Q: What does MACE-MPA-0+D3(BJ) (machine-learned potential) give for LaSnAlTiO6 [F-43m] (+2% uniaxial strain along [111])?
A: The average volume per atom is 11.7 Å³/atom.

Task: estimate the r2SCAN+rVV10 result for Ga₃B₃N₅P [P3m1, No. 156].
Answer: average volume per atom 9.8 Å³/atom

Task: estimate the PET-OMat-S (machine-learned potential) result for ordered Al₀.₁₂₅In₀.₁₂₅Ga₀.₇₅Sb [F4̄3m, No. 216].
Answer: average volume per atom 30.8 Å³/atom

Task: estimate the GGA-PBEsol result for TiSi [Cmmm, No. 65].
Answer: average volume per atom 14.1 Å³/atom

Q: What does GGA-PBE give for AgAu₂ [Cmcm, No. 63] (ε_biax = +1% in the (001) plane)?
A: The average volume per atom is 18.0 Å³/atom.

Q: What does MACE-MPA-0+D3(BJ) (machine-learned potential) give for ordered SnS₁.₅Se₀.₅ [Cm, No. 8]?
A: The average volume per atom is 23.0 Å³/atom.

Q: What does LDA give for β-quartz SiO₂ (ε_biax = +1% in the (101̄0) plane)?
A: The average volume per atom is 13.5 Å³/atom.
Experimentally, unstrained SiO2 (P6222) has a volume of 13.23 Å³/atom (diffraction).

Task: estimate the RPBE result for Pd3NiGe4 [Pm] (at 7.5 GPa).
Answer: average volume per atom 15.4 Å³/atom

Q: What does GGA-PBEsol give for MnFePd₃Ni₃ [P4̄m2, No. 115] (ε_biax = -1% in the (001) plane)?
A: The average volume per atom is 12.4 Å³/atom.

Task: estimate the rev-vdW-DF2 result for Rb₂CdHfSe₄ [P6̄m2, No. 187] (ε_biax = +1.5% in the (0001) plane).
Answer: average volume per atom 34.9 Å³/atom

Task: estimate the GGA-PBE result for YPb₂TaO₆ [P4/mmm, No. 123] (P = 12 GPa).
Answer: average volume per atom 13.9 Å³/atom

Q: What does GGA-PBE give for α-Mg?
A: The average volume per atom is 22.9 Å³/atom.
Measurements on Mg (P63/mmc) find a volume of 23.79 Å³/atom (diffraction).

Task: estimate the GGA-PBE result for Cu2AsF [P-4m2].
Answer: average volume per atom 15.9 Å³/atom

Task: estimate the PET-OMat-S (machine-learned potential) result for Mn₄PtNi₅ [P4/mmm, No. 123].
Answer: average volume per atom 12.4 Å³/atom

Q: What does r²SCAN give for Ga3PAs2 [Cc] (+0.75% biaxial strain in the (010) plane)?
A: The average volume per atom is 22.1 Å³/atom.

Task: estimate the GGA-PBE result for Li₂AuAgZn₂ [P6̄m2, No. 187].
Answer: average volume per atom 16.2 Å³/atom